First-principles data

We ran HSE03 on a 2D form of Sc$_{2}$Ge$_{2}$S$_{5}$ (P$\bar{3}$m1) (number of layers: 2) and found that its theoretical smallest direct gap is 1.287 eV.
Experimentally, SnO2 (Pbcn) has a band gap of 3.74 eV (film, optical transmission). We ran HSE06@PBE on scrutinyite-type tin dioxide and found that its theoretical smallest direct gap is 3.133 eV.
When SnHfS$_{3}$ (Pnma) is calculated with HSE06@PBE, the theoretical smallest direct gap is 1.446 eV.
We ran HSE06@PBE on a 2D form of ordered In$_{0.5}$Ga$_{0.5}$Se (P$\bar{3}$m1) (number of layers: 4) and found that its theoretical smallest direct gap is 1.363 eV.
As measured, bulk GeSe2 (P21/c) has a band gap of 2.5 eV (crystalline). When the cristobalite-like germanium diselenide(1 1 0) surface (I$\bar{4}$2d) (thickness t = 12.2 Å) is calculated with GGA-PBE, the theoretical smallest direct gap is 1.441 eV.
When the wurtzite Si$_{0.5}$Ge$_{0.5}$(11$\bar{2}$0) surface (7.8-Å-thick slab passivated with hydrogen) is calculated with r²SCAN, the theoretical smallest direct gap is 2.452 eV.
When bulk InP (F-43m) is measured, the band gap is 1.35 eV (300 K). We ran HSE06@PBE on the (110) surface of zinc-blende InP (F-43m) (8.4 Å film) and found that its theoretical smallest direct gap is 1.825 eV.
When In$_{2}$AlP$_{2}$As (P3m1) is calculated with LDA, the theoretical smallest direct gap is 0.561 eV.
When the Na$_{2}$LiF$_{3}$(10$\bar{1}$0) surface (P$\bar{3}$m1) (thickness t = 8.2 Å) is calculated with HSE06@PBE, the theoretical smallest direct gap is 7.289 eV.
We ran HSE on the In$_{4}$AlAs$_{2}$Sb$_{3}$(0 1 0) surface (Cm) (thickness t = 6.7 Å) and found that its theoretical smallest direct gap is 1.140 eV.
We ran LDA on the Au$_{4}$O$_{3}$S$_{3}$(1 0 0) surface (C2) (thickness t = 8.6 Å) and found that its theoretical smallest direct gap is 0.320 eV.
We ran WC on the lithium zinc phosphide(1 1 0) surface (F$\bar{4}$3m) (thickness t = 14.2 Å) and found that its theoretical smallest direct gap is 1.389 eV.
When Hf3Zr2S9Se (Cm) is calculated with PBE0@PBE, the theoretical smallest direct gap is 2.575 eV.
We ran r²SCAN on Na3VO4 (I-42m) and found that its theoretical smallest direct gap is 4.509 eV.
When the ordered AlP$_{0.5}$As$_{0.5}$(11$\bar{2}$0) surface (R3m) (thickness t = 3.9 Å) is calculated with HSE, the theoretical smallest direct gap is 2.953 eV.
In the lab, bulk PbS0.5Se0.5 (alloy, Fm-3m) shows a band gap of 0.33 eV (300 K). We ran HSE on the ordered PbS$_{0.5}$Se$_{0.5}$(11$\bar{2}$0) surface (R$\bar{3}$m) (thickness t = 4.3 Å) and found that its theoretical smallest direct gap is 2.498 eV.
In experiments on bulk SiO2 (P42/mnm), the optical gap is 8.75 eV (single crystal, 290 K, optical absorption threshold). When the rutile-type silica(1 1 0) surface (thickness t = 5.9 Å) is calculated with GGA-PBEsol, the theoretical smallest direct gap is 4.156 eV.
When SnPtS$_{4}$ (P2/m) is calculated with PW91, the theoretical smallest direct gap is 1.051 eV.
We ran HSE06@PBE on the SnSeS(1 1 0) surface (Imma) (thickness t = 5.3 Å) and found that its theoretical smallest direct gap is 1.922 eV.
As measured, PbBr2 (Pnma) has a band gap of 4.1 eV (8 K, two-photon excitation spectroscopy). When PbBr2 (P63mc) is calculated with LDA, the theoretical smallest direct gap is 2.224 eV.
When the (001) surface of LiAlO2 (P41212) (7.8 Å film) is calculated with GGA-PBE, the theoretical smallest direct gap is 3.819 eV.
We ran GGA-PBEsol on the CdHgZn$_{3}$S$_{5}$(11$\bar{2}$0) surface (R3m) (thickness t = 5.9 Å) and found that its theoretical smallest direct gap is 1.993 eV.
We ran HSE06@PBE on the (001) surface of Ge2Si (Cmcm) (9.9 Å film, hydrogen-capped) and found that its theoretical smallest direct gap is 1.063 eV.
When the zirconium germanate(0 1 0) surface (Cmmm) (thickness t = 10.1 Å) is calculated with HSE06@PBE, the theoretical smallest direct gap is 2.555 eV.